| Formula | Symmetry | System | Theory | Remark | Result | measured |
|---|---|---|---|---|---|---|
| In2 Se1 (0001) | P6₃/mmc | film thickness 5.6 Å | HSE06 | doubtful: this k-mesh is coarse for a metal | ionization energy 4.9 eV | - |
| Sn3BiTe4 | R-3m | (10-10) surface, 5.3 Å film | LDA | doubtful: it includes the strain energy of another functional's geometry | surface energy 0.3 J/m² | - |
| Bi2 Ge2 S5 | P-3m1 | two-dimensional crystal, 2-layer stack | LDA | - | electron affinity 5.4 eV | - |
| In3 La2 Mg3 Y1 Zn6 | F222 | - | PBEsol | - | formation energy -0.3 eV per atom | - |
| Ni1 Sn3 Sr1 | I4mm | Zr incorporated on the Sr sublattice (ZrSr), on 1 of 5 sublattice sites | PBEsol | - | density of states within about 0.4 eV of the Fermi level 0.422 states/eV per atom | - |
| Ag1 Ge4 Ni3 Y2 | C222 | Si incorporated on the Ge sublattice (SiGe) (site 2 of 3), on 1 of 12 sublattice sites | HSE06 | doubtful: it includes the strain energy of another functional's geometry | substitution energy -0.3 eV | - |
| Ag1 Pt1 Ru2 | Cm | - | MS1 | - | density of states within about 0.4 eV of the Fermi level 0.837 states/eV per atom | - |
| C5 Hf4 V1 (110) | I4/mmm | film thickness 9.1 Å | vdW-DF3-opt2 | - | work function 4.1 eV | - |
| Ga4 S3 Te1 | P3m1 | neutral Te-on-S antisite (TeS) (site 1 of 3), 32-atom host supercell | rVV10 | - | calculated gap between filled and empty levels 0.000 eV | - |
| Mo1 S3 Se1 W1 | Cm | - | EV93 | - | calculated band gap 1.0 eV | - |
| Bi1 Pt1 Se1 (001) | P2₁3 | film thickness 12.9 Å | r2SCAN | - | mean distance to the nearest neighbour 2.628 Å; distance between the film's outermost nuclei 11.51 Å; shortest distance between two atoms 2.527 Å | - |
| Pt2 Te1 (10-11) | P6₃/mmc | film thickness 12.6 Å | HSE06 | doubtful: it includes the strain energy of another functional's geometry | surface energy 1.1 J/m² | - |
| Sc3Rh2PdGa3 | P-62m | (10-10) surface, 12.4 Å film | HSE06 | - | calculated band gap 0.0 eV | - |
| As1 S3 Sb1 | Pnma | Bi incorporated on the Sb sublattice (BiSb), on 1 of 8 sublattice sites | LDA | doubtful: the cells may differ in a second way, such as a distortion that only some of them made, so their differences needn't come from the stated change | calculated widest gap near the Fermi level 1.162 eV; calculated gap between filled and empty levels 1.162 eV | As1 S3 Sb1 (amorphous): optical gap = 1.87 eV (film, 298 K, indirect allowed Tauc fit, after 532 nm laser illumination, optical transmission) |
| Cd1 K2 N12 | C2/m | neutral K monovacancy (VK), 45-atom host supercell | LDA | - | largest spin moment on one atom 0.059 μB | - |
| Ba12 P2 Sr3 Te13 | Fmm2 | near pair | HSE06 | doubtful: the cell isn't fully relaxed | calculated widest gap near the Fermi level 0.770 eV; calculated gap between filled and empty levels 0.399 eV; net spin moment of the cell 2 μB; largest spin moment on one atom 0.707 μB; interaction energy of the pair (negative for attraction) -0.516 eV | - |
| Al5 As2 Ga1 P4 | P3m1 | Zn incorporated on the Al sublattice (ZnAl) (site 1 of 5), doped with 5% zinc | MN15 | doubtful | net spin moment of the cell 0.000 μB; largest spin moment on one atom 0.000 μB | - |
| Ag3 Cu1 La2 Sn4 | P-4m2 | neutral Ag-on-Sn antisite (AgSn) (site 2 of 3), 30-atom cell, chemical potentials of the pure elements | PET-MAD-S 1.6 (machine-learned potential) | - | formation energy 0.2 eV | - |
| In2Al3PAs4 | Cm | - | HSE06 | - | formation energy -0.5 eV per atom | - |
| InGa4Al3As8 | Pm | Cd substituting for Ga (site 4 of 4), 1 in 16 | PBEsol | doubtful | substitution energy 1.0 eV | - |
| Al6 Rh1 Zn2 | P-62m | - | PBEsol | - | volume 15 Å³ per atom | - |
| Bi2 S3 Sb2 Te3 | - | Cd incorporated on the Bi sublattice (CdBi) in a sheet, on 1 of 4 sublattice sites | r2SCAN | - | lattice constant a 4.148 Å; lattice constant b 7.088 Å; height between the outermost atoms 7.764 Å; mean distance from the doped site to its 6 nearest neighbours 3.054 Å; change in area per atom -0.511 % | - |
| Ag1 Au1 Ba4 N2 Rh2 | I4/mmm | - | HSE06 | - | bulk modulus 61 GPa | - |
| Au2In6Sn | P-3m1 | (10-10) surface, 12.1 Å film | HSE06 | doubtful: it includes the strain energy of another functional's geometry | surface energy 0.6 J/m² | - |
| Al4 Ni1 Pt1 Ru2 | P4/mmm | - | PBEsol | - | density of states within about 0.4 eV of the Fermi level 0.319 states/eV per atom | - |
| Mo3 Si2 V3 (10-10) | R32 | film thickness 9.7 Å | HSE06 | - | work function 4.1 eV | - |
| Pt1 S4 Ti1 | P-3m1 | Cl incorporated on the S sublattice (ClS) (next to 3 Ti), on 1 of 16 sublattice sites | r2SCAN | doubtful: it includes the strain energy of another functional's geometry | substitution energy -0.6 eV | - |
| 2H-Ag (10-11) | - | film thickness 4.4 Å | r2SCAN | - | density of states within about 0.2 eV of the Fermi level 0.304 states/eV per atom | - |
| B1 C2 W2 | Imm2 | - | PET-MAD-S 1.6 (machine-learned potential) | - | formation energy 0.4 eV per atom | - |
| Li1 O1 (11-20) | P-6m2 | film thickness 7.8 Å | r2SCAN | - | calculated smallest direct gap 2.535 eV | bulk Li1 O1 (P63/mmc): optical gap = 3.0 eV (powder, 295 K, UV/Vis diffuse reflectance) |
| CsKLi2Cd2O4 | Cm | - | SevenNet-l3i5 (machine-learned potential) | - | formation energy -1.3 eV per atom | - |
| Mo1 Si1 Ta1 (001) | Pnma | film thickness 8.0 Å | optB86b-vdW | - | work function 4.7 eV | - |